Mg$_{3}$SSe$_{2}$ (#156) by DFT (LDA) → calculated band gap 2.26 eV
Mo$_{6}$C$_{5}$ (#12), -0.8% biaxial strain in the (001) plane by PW91 → calculated band gap 0.00 eV
MnGa$_{2}$SnO$_{6}$ (#187) by DFT-PBEsol → calculated band gap 0.00 eV
GaAl3N4 (Cc) by DFT (LDA) → calculated band gap 3.24 eV; vs lab value: GaAl3N4 (alloy, P63mc): band gap 5.2 eV (film, doped, 295 K, photoluminescence)
rutile GeO2 (P42/mnm) by GW (G0W0 from PBE) → calculated band gap 3.31 eV; vs lab value: band gap 4.68 eV (rutile, 10 K, optical absorption)
BiTaO4 (Cmmm) by HSE06@PBE → calculated band gap 3.08 eV; vs lab value: BiTaO4 (P-1): band gap 3.06 eV (powder, UV-vis diffuse reflectance)
dialuminum trisulfide (#9) by hybrid DFT (HSE06) → calculated band gap 4.00 eV; vs lab value: Al2S3 (P61): band gap 4.1 eV
zinc tin trioxide (#12) by revTPSS → calculated band gap 1.58 eV; vs lab value: ZnSnO3 (phase not stated): band gap 3.5 eV (1e+20 carriers per cm³)
Cr2Ga (I4/mmm), on the lattice of Cr2Al by DFT (LDA) → calculated band gap 0.00 eV
Ge$_{3}$SiO$_{8}$ (#5), +2% biaxial strain in the (001) plane by HSE06@PBE → calculated band gap 5.74 eV
RbScO2 (P63/mmc), -4.5% biaxial strain in the (0001) plane, other dimensions held by HSEsol → calculated band gap 4.96 eV
SnSiO$_{4}$ (#166) by AM05 → calculated band gap 1.67 eV
AlBN2 (R3m), -1% biaxial strain in the (0001) plane by HSE06@PBE → calculated band gap 4.39 eV
Nb$_{4}$S$_{5}$Se$_{3}$ (#156), +1% biaxial strain in the (0001) plane by DFT (r2SCAN) → calculated band gap 0.00 eV
trigonal ordered In0.25Ga0.25Al0.5N (P3m1) by HSE06@PBE → calculated band gap 2.13 eV
NbWMo$_{2}$S$_{8}$ (#8), +1.2% uniaxial strain along [010] by DFT (LDA) → calculated band gap 0.00 eV
CdZnTe$_{2}$ (#160), -2% biaxial strain in the (0001) plane by GLLB-SC → calculated band gap 1.19 eV
CaZnO$_{2}$ (#156), -4.5% biaxial strain in the (11-20) plane, other dimensions held by hybrid DFT (HSE06) → calculated band gap 3.45 eV
BeCdNCl (#156), at 5 GPa by HSE06@PBE → calculated band gap 1.57 eV
Hf2ZrGe3N8 (P1) by HSE06@PBE → calculated band gap 3.41 eV
alpha-aluminium orthophosphate by r2SCAN+rVV10 → calculated band gap 6.13 eV; vs lab value: AlPO4 (phase not stated): optical gap 8.1 eV
ScBi$_{2}$FeO$_{6}$ (#146), +1.5% uniaxial strain along [0001] by HSEsol (remark: not the ground state) → calculated band gap 3.43 eV
Sn4Se3Te (P4mm) by rev-vdW-DF2 → calculated band gap 0.00 eV
SnSi$_{5}$C$_{6}$ (#156) by HSE06@PBE → calculated band gap 1.18 eV
orthorhombic ferrous disulfide, -0.8% uniaxial strain along [001] by GW (G0W0 from PBE) (remark: doubtful: the k-points may have missed a band edge, or a crossing of bands) → calculated band gap 0.79 eV
Ba$_{3}$AsSb (#221) by PBE0@PBE → calculated band gap 1.26 eV
Pb$_{2}$ZrSnO$_{6}$ (#99), -2.25% biaxial strain in the (100) plane by DFT-PBE → calculated band gap 2.31 eV
Cr$_{2}$HfZrN$_{4}$ (#65), -4.5% biaxial strain in the (001) plane by HSEsol → calculated band gap 0.00 eV
NbReS$_{2}$Te$_{2}$ (#31), +2.4% biaxial strain in the (001) plane, other dimensions held by r2SCAN+rVV10 → calculated band gap 0.00 eV
InGaSe$_{2}$ (#187) by PBE0@PBE → calculated band gap 1.81 eV
Co$_{2}$CTe (#31) by MS2 → calculated band gap 0.00 eV
silicon(IV) oxide (#227), +2.4% uniaxial strain along [111] by HSE06@PBE → calculated band gap 7.03 eV; vs lab value: unstrained SiO2 (phase not stated): band gap 9.0 eV (300 K)